How well do first-principles methods describe C28H18N2O2 (P21/c)?

Volume. Calculations give 9.634 Å³/atom with optPBE-vdW, 9.262 Å³/atom with r2SCAN+D4, 9.195 Å³/atom with r2SCAN+D3(BJ) and 9.265 Å³/atom with rVV10. In the lab it is 9.75 Å³/atom (296 K, diffraction).

Highest zone-center phonon (calculated without LO-TO splitting). Calculations give 3551 cm⁻¹ with r2SCAN+D3(BJ) and 3421 cm⁻¹ with rVV10. Experiment gives 3376 cm⁻¹ (powder, infrared absorption in KBr).